AsFe3Ni3Sb2 (P-6) | PBEsol+SOC (remark: not the ground state) | magnetic moment per atom 0.81 μB per atom
I3In2Na (Immm) | r²SCAN | static ε_r 20.5
ZnSiN2 (R3m) | rev-vdW-DF2 | enthalpy of formation -0.62 eV/atom
fluorite-type PtSn2, +2.4% biaxial strain in the (110) plane | WC | average DOS within approximately ±0.2 eV of the Fermi level 0.386 states/eV per atom | mean Fermi velocity ⟨v_F⟩ 8.329 10⁵ m/s
ordered Mg0.75Zn0.25S0.25Te0.75 (R3m) | PET-OMAD-S (machine-learned potential) (remark: without LO-TO splitting) | highest Γ-point phonon frequency 298 cm-1
Ge (Cmcm) | r²SCAN+rVV10 | volume per atom 22.7 Å³/atom; vs experiment: Ge (Fd-3m): volume = 22.63 Å³/atom (298 K, diffraction)
ordered InP0.4As0.6 (I-4m2) | HISS | calculated band gap E_g 1.19 eV; vs experiment: InP0.4As0.6 (alloy, F-43m): band gap = 0.79 eV (film, 77 K, photoluminescence)
Pb3GeS4 (Amm2) | WC | calculated lowest direct band-gap energy E_dir 0.967 eV
AgAl4 (I4/mmm) | PBEsol | average DOS within approximately ±0.2 eV of the Fermi level 0.332 states/eV per atom
BaAl2O4 (P6322), +5.4% shear strain between [1-100] and [0001] | PBEsol | E_strained − E_unstrained 2.210 meV atom⁻¹ | shear component of the stress tensor 1.332 GPa
PdPtS8Sn2 (P-1), +2.4% biaxial strain in the (100) plane | PET-MAD-S 1.6+D3(BJ) (machine-learned potential) | volume per atom 21.4 Å³/atom
AlPtTi (P63/mmc) | HISS | average DOS within approximately ±0.2 eV of the Fermi level 0.462 states/eV per atom
NbO4Y (Cmmm) | LDA | volume per atom 12.8 Å³/atom; vs experiment: NbO4Y (C2/c): volume = 12.36 Å³/atom (diffraction)
AlInO3 (R3m), +0.5% uniaxial strain along [11-20] | PET-OMAD-S (machine-learned potential) | E_strained − E_unstrained 0.159 meV atom⁻¹ | axial stress under uniaxial loading (tensile positive) 0.961 GPa
CaY2S3O (Cm) | SevenNet-0 (machine-learned potential) | lowest zone-center optical phonon frequency (negative if imaginary) 88.33 cm-1
CuAu-ordered Ga0.5Al0.5As (P-4m2), at 8 GPa | PET-MAD-S 1.6 (machine-learned potential) | Tr(κ_L)/3 at 300 K 45.41 W m⁻¹ K⁻¹ | phonon thermal conductivity perpendicular to the c-axis at 300 K 45.68 W m⁻¹ K⁻¹ | c-axis lattice thermal conductivity at 300 K 44.88 W m⁻¹ K⁻¹ | orientation-averaged phonon thermal conductivity at 300 K for isotopically pure material 46.09 W m⁻¹ K⁻¹; vs experiment: Ga0.5Al0.5As (alloy, F-43m) at ambient pressure: thermal conductivity = 11 W/(m K) (alloy)